Computed values

Calculations on substitutional lead on the gallium site in In3GaN4 in P3m1 (on 1 of 4 sublattice sites) with MACE-MPA-0 (machine-learned potential) yield a substitution energy of 2.33 eV. With DFT-PBEsol, we obtain for P substituting for Se in CdHgSSe in P3m1 (1 in 9) a lattice constant a of 4.213 Å, a lattice constant c of 6.926 Å, a mean distance from the doped site to its 4 nearest neighbours of 2.473 Å and a change in volume per atom of -0.879 %. With DFT-PBEsol, we obtain for the (11-20) AgCd surface in P-6m2 (6.0 Å thin film) a work function of 4.20 eV. With DFT-PBEsol, we obtain for ScIn3N4 in Pm-3m a shear modulus (Hill average) of 108.6 GPa, a Young's modulus (Hill average) of 272.5 GPa, an energy of mixing from ScN and InN in the Fm-3m structure of 58.35 meV/atom, a Poisson's ratio (Hill average) of 0.255, a longitudinal speed of sound in a polycrystal of 6.612 km/s and a transverse speed of sound in a polycrystal of 3.792 km/s. With DFT-PBE, we obtain for the (110) surface of OsCoSb4 in P2/m (11.3 Å film) a work function of 4.51 eV. With DFT-r2SCAN, we obtain for the (10-11) facet of ilmenite (TiFeO3) (8.3 Å thin film) a net magnetic moment of 0.80 μB/atom. Calculations on the (0001) hcp Pd surface in P63/mmc (9.1 Å thin film) with PW91 yield a work function of 5.25 eV. In the lab, Pd (Fm-3m) shows a work function of 5.12 eV (given as chemical potential of solid metal). With PBE+D4, we obtain for Sr substituting for La in hexagonal La2O3 in P-3m1 (16.7% Sr) a net spin moment of the cell of 1 μB and a largest spin moment on one atom of 0.127 μB. Calculations on substitutional gallium on the tin site in ZnSnO3 in C2/m (25% Ga-doped) with DFT-PBEsol yield a calculated widest gap near the Fermi level of 1.739 eV and a calculated gap between filled and empty levels of 0.000 eV. In the lab, ZnSnO3 (phase not stated) shows a band gap of 3.5 eV (1e+20 carriers per cm³). Calculations on the (001) Ruddlesden-Popper Sr2TiO4 surface in I4/mmm (12.5 Å thin film) with DFT-PBEsol yield a calculated band gap of 2.03 eV. As measured, bulk Sr2TiO4 (I4/mmm) has a band gap of 3.52 eV (powder, 295 K, diffuse reflectance). With MACE-MPA-0 (machine-learned potential), we obtain for Ba2ZrTiO6 in P4mm a volume of 14.5 Å³/atom. Calculations on an atomically thin sheet of WSSe in R3m (1-layer-thick film) with PBEsol+D3(BJ)-ATM yield a formation energy of -0.66 eV/atom. Calculations on the (010) Pd5PtGe3 surface in Amm2 (5.8 Å thin film) with DFT-PBEsol yield a work function of 4.71 eV. With r²SCAN+rVV10, we obtain for S substituting for Se (6-fold site) in GeSb2Se2Te2 in R3m (1 in 8) a calculated widest gap near the Fermi level of 0.606 eV and a calculated gap between filled and empty levels of 0.606 eV. With RPBE, we obtain for Sr2ZrTiO6 in Pmm2 a volume of 14.0 Å³/atom. Calculations on an atomically thin sheet of SnGeSe2 in Pmc21 (3-layer-thick film) with HSE06@PBE (remark: doubtful) yield an ionization energy of 5.03 eV. Calculations on a neutral Te vacancy (site 4 of 6) in BiSb3Te6 in Cm (30-atom cell, from the pure elements) with PBE+D3(BJ) yield a formation energy of 1.59 eV. With PBE+rVV10L, we obtain for VIr3 in I4/mmm (remark: doubtful: it includes the strain energy of another functional's geometry) a formation energy of -0.39 eV/atom. With DFT (LDA), we obtain for an atomically thin sheet of Sn2BiSb3Te8 in Pm (2-layer-thick film) a calculated smallest direct gap of 0.350 eV. Calculations on alpha-HGaO2 in Pnma with DFT-PBEsol yield a calculated smallest direct gap of 3.698 eV. In the lab, HGaO2 (α, orthorhombic, Pnma) shows an optical gap of 5.27 eV (direct allowed, sol-gel film on quartz annealed at 300 C, UV-VIS absorption). Calculations on CrBr2 in C2/m with PBE+D3(BJ) (remark: not the ground state) yield a volume of 26.1 Å³/atom. Calculations on CaC2-type BaO2 with DFT-PBE yield a lattice constant a of 3.849 Å and a lattice constant c of 6.967 Å. As measured, it has a = 3.806, c = 6.841 Å (C11). Calculations on a sheet of CrTaTe4 in Pmn21 (2 layers) with rev-vdW-DF2 yield a net magnetic moment of 0.46 μB/atom. Calculations on neutral antisite titanium on the zirconium sublattice in ZrTiN2 in R-3m (supercell of 32 atoms) with DFT-PBEsol yield a density of states within about 0.4 eV of the Fermi level of 0.394 states/eV per atom.